First-principles data

Ba2PbOsO6 (Fm-3m, no. 225), at 3 GPa | r²SCAN | net moment: 0.21 μB/atom
IrPt2NiSi4 (Pm) | LDA | density of states within about 0.2 eV of the Fermi level: 0.263 states/eV per atom
ScCu2GaO4 (P-3m1, no. 164), -3% biaxial strain in the (0001) plane | MACE-MPA-0 (machine-learned potential) | lowest optical phonon at the zone centre (negative if imaginary): 49.06 cm⁻¹
hexagonal close-packed zinc metal | GGA-PBE | density of states within about 0.2 eV of the Fermi level: 0.181 states/eV per atom | mean Fermi velocity: 14.64 10⁵ m/s
Sc2Zn2CP2 (P-6m2), -2.4% biaxial strain in the (0001) plane | GGA-PBE | volume: 16.5 Å³/atom
CrNb3S6 (P6322) | GGA-PBEsol (remark: doubtful) | net moment: 0.30 μB/atom; vs observed: net moment = 0.29 μB/atom (give or take 0.1, with its helix polarised by a field, at a low temperature, by magnetometry, on a single crystal)
AuSn (Pm-3m, no. 221) | GGA-PBE | bulk modulus: 75 GPa
Li4NBr (P-43m, no. 215) | GGA-PBEsol | density: 1.666 g/cm³ | mean distance to the nearest neighbour: 1.916 Å | lattice constant a: 4.950 Å | mean distance from the Li site to its first shell of neighbours: 1.803 Å